Calculated properties

compound	symmetry	system	functional	remark	result	lab value
ordered AlP0.5As0.5	P3m1, no. 156	-	LDA	-	mean atomic volume 21.1 Å³/atom	-
WTeSe	-	sheet, on the lattice of WTeS	GGA-PBEsol	-	electron affinity (EA) 3.50 eV	-
zirconium mononitride	P63/mmc, no. 194	-0.5% [0001] uniaxial strain	r²SCAN	-	mean atomic volume 12.0 Å³/atom	unstrained ZrN (Fm-3m): volume = 11.99 Å³/atom (diffraction)
ordered HgSe0.5Te0.5	R3m, no. 160	+2% [0001] uniaxial strain	GGA-PBE	-	a 4.545 angstrom; unit-cell parameter c 22.80 angstrom; ρ_calc 7.423 g/cm3; mean nearest-neighbour (NN) spacing 2.764 angstrom; shortest center-to-vertex distance in the Se coordination polyhedron 2.720 angstrom; first-shell Se bond distance (max.) 2.770 angstrom	-
ThOs2B2	Fddd	+1.5% biaxial strain in the (010) plane, other dimensions held	SevenNet-l3i5 (machine-learned potential)	without LO-TO splitting	maximum zone-center phonon frequency (no LO-TO splitting) 768 1/cm	-
PbSbAsO6	P-31c, no. 163	(0001) biaxial strain, ε = +2.4%	GGA-PBEsol	-	a 5.263 angstrom; unit-cell parameter c 10.54 angstrom; ρ_calc 6.569 g/cm3; mean nearest-neighbour (NN) spacing 1.975 angstrom; shortest center-to-vertex distance in the Sb coordination polyhedron 2.026 angstrom; first-shell Sb bond distance (max.) 2.026 angstrom	-
GeBiInTe4	I-4m2	-	PET-OMAD-S (machine-learned potential)	-	lowest optical phonon frequency at Γ (imaginary shown as negative) -84.56 1/cm	-
PtCo3	Pm-3m, no. 221	under 15 GPa	GGA-PBEsol	-	a 3.539 angstrom; ρ_calc 13.93 g/cm3; mean nearest-neighbour (NN) spacing 2.503 angstrom; shortest center-to-vertex distance in the Pt coordination polyhedron 2.503 angstrom; first-shell Pt bond distance (max.) 2.503 angstrom; volumetric change -5.343 %	PtCo3 (Pm-3m) at ambient pressure: a = 3.664 Å
ordered HgS0.5Te0.5	P3m1, no. 156	(0001) biaxial strain, ε = -1%	r²SCAN	-	calculated energy band gap 0.00 eV	-
Sr2TiRuO6	P4/mbm	-	GGA-PBEsol	-	electronic density of states near the Fermi level (within about 0.4 eV) 0.418 states/eV per atom; max. atomic spin moment m_s 0.000 Bohr magnetons	-
MgCu2-type Fe2Sc	-	-	GGA-PBEsol	-	lowest optical phonon frequency at Γ (imaginary shown as negative) 195.7 1/cm	-
Pb2InNbO6	Amm2	-1% biaxial strain in the (100) plane	GGA-PBE	-	first-shell O bond distance (max.) 2.656 angstrom; strain perpendicular to the (100) plane 0.744 %	-